DFT results

MnFePtPd (Pmmm) by GGA-PBEsol -> enthalpy of formation -0.19 eV/atom
CsCl-type TiCu by GGA-PBEsol -> enthalpy of formation -0.05 eV/atom [lab value: TiCu (P4/nmm): formation enthalpy -22.2 kJ/mol, or -0.115 eV/atom (powder, calorimetry)]
Cr3Co3Ir2 (P-6m2) by r²SCAN+rVV10 -> enthalpy of formation 0.14 eV/atom
SiGe (P3m1) by r²SCAN (remark: doubtful: it includes the strain energy of another functional's geometry) -> enthalpy of formation 0.01 eV/atom